First-principles data

formula	space group	lab value	method	result
rock-salt strontium oxide	-	volume = 17.18 Å³/atom (diffraction)	DFT (LDA)	volume 16.2 Å³ per atom
GaAl3N4	R3m	-	DFT (r2SCAN)	lattice constant a 3.113 Å; lattice constant c 30.51 Å; density 4.023 g/cm³; mean distance to the nearest neighbour 1.894 Å; shortest distance from Ga to its first shell of neighbours 1.927 Å; longest distance from Ga to its first shell of neighbours 1.960 Å